First-principles data

[PBE0] InCu₃SrS₄ (Ama2, No. 40): computed direct band gap = 2.755 eV
[DFT-HSE06] GaZnF₅ (Immm, No. 71), uniaxial strain ε = +3% along [100]: computed energy band gap = 6.34 eV
[PET-OMAD-S (machine-learned potential)] CuPd₅ (Cmmm, No. 65), (001)-plane biaxial strain: +0.75%: cell volume per atom = 14.1 A^3/atom
[TASK] Se (C222₁, No. 20), uniaxial strain ε = +0.5% along [100]: computed direct band gap = 1.848 eV [expt.: unstrained Se (P3221): smallest direct gap 1.95 eV (at an unstated temperature)]
[PET-OMat-S (machine-learned potential)] Li₃PO₄ (I4̄2m, No. 121): elastic stiffness constant C44 = 62.60 GPa, ν_VRH = 0.254, longitudinal wave speed cL in a polycrystal = 7.332 km/s, vt (polycrystal) = 4.208 km/s, Debye characteristic temperature from elastic data = 648.5 K
[DFT-r2SCAN] Pd₂PtCa (P4/mmm, No. 123): E_f = -0.58 eV per atom
[PET-OMat-S (machine-learned potential)] ScPd3B (Pm-3m): elastic stiffness constant C11 = 238.9 GPa, elastic stiffness constant C12 = 102.6 GPa, elastic stiffness constant C44 = -7.78 GPa
[HSEsol] CrSCl (Pmmn, No. 59), (001)-plane biaxial strain: +1%: maximum local spin moment = 3.031 Bohr magnetons